DFT results

ZrTiCu (Cm) by DFT (PBEsol) → V/N 16.7 Å^3/atom
ordered Cd0.25Hg0.75S0.5Te0.5 (Amm2) by TM → V/N 30.0 Å^3/atom
CsNa2TaS4 (I-42m) by HSE06 hybrid DFT → V/N 30.0 Å^3/atom
ordered CaGa1.5Al0.5 (Cm) by DFT (PBEsol) → V/N 20.8 Å^3/atom
Ru2AgCu3 (Amm2) by PET-OMat-S (machine-learned potential) → V/N 13.8 Å^3/atom
Al2SnIBr5 (P1) by r²SCAN+D3(BJ) → V/N 34.0 Å^3/atom
Co3Cu5 (Fmmm) by PET-OMat-S (machine-learned potential) → V/N 11.5 Å^3/atom
Ca3Zn2Ge4 (C2/m) by DFT (PBEsol) → V/N 20.6 Å^3/atom
Fe3PdNi6 (P21/m) by EAM (force field) → V/N 11.7 Å^3/atom
Zr4FeGa (P4/mcc) by DFT (PBEsol) → V/N 18.9 Å^3/atom
Cu3Se2Cl2 (I213) by MACE-MPA-0 (machine-learned potential) → V/N 23.4 Å^3/atom
VMo6 (C2/m) by BEEF-vdW → V/N 15.5 Å^3/atom
Cs2Cu2SSe (Amm2) by HSE06 hybrid DFT → V/N 36.3 Å^3/atom
Zr2TiAl3 (P63/mmc) by DFT (PBEsol) → V/N 18.0 Å^3/atom
CdHgMgO3 (Cc) by MACE-MPA-0 (machine-learned potential) → V/N 15.7 Å^3/atom
BaAgSi (P63/mmc) by DFT (PBEsol) → V/N 26.9 Å^3/atom
Pb2TiZrO6 (Pmm2) by DFT (PBEsol) → V/N 13.6 Å^3/atom
Ba2GeO4 (I4/mmm) by DFT (PBEsol) → V/N 14.6 Å^3/atom
Mg2Pd3Pb (C2/m) by HSE06 hybrid DFT → V/N 17.1 Å^3/atom
Na2CuCaYS4 (P-42m) by r2SCAN meta-GGA → V/N 25.2 Å^3/atom
Pt2NiAg (R-3m) by DFT (PBEsol) → V/N 14.3 Å^3/atom
KAg2SbSe4 (I-42m) by DFT (PBEsol) → V/N 28.1 Å^3/atom
ordered In0.2Ga0.6Al0.2P (Cm) by HSE06 hybrid DFT → V/N 21.4 Å^3/atom
AuAg5 (P4/mmm) by AM05 → V/N 16.9 Å^3/atom
Tl2HgSnS4 (C2) by HSE06 hybrid DFT → V/N 28.4 Å^3/atom
ordered Mg0.4Cd0.4Zn0.2S (Cm) by DFT (PBEsol) → V/N 22.6 Å^3/atom
YCuO3 (Pbcm) by HSE06 hybrid DFT → V/N 12.0 Å^3/atom
Sc2Te3 (P21/m) by DFT (PBEsol) → V/N 28.8 Å^3/atom [experiment: Sc2Te3 (Fddd): volume = 29.41 Å³/atom (298 K, diffraction)]
Ti2CoCu2 (I4/mmm) by r2SCAN meta-GGA → V/N 13.1 Å^3/atom
Ca2PdCuAl4 (Amm2) by DFT (PBEsol) → V/N 19.0 Å^3/atom
Ti3Pd2PtIn3 (P-62m) by MACE-MPA-0 (machine-learned potential) → V/N 17.9 Å^3/atom
Zr2PdPt3Si4 (C222) by DFT (PBEsol) → V/N 15.7 Å^3/atom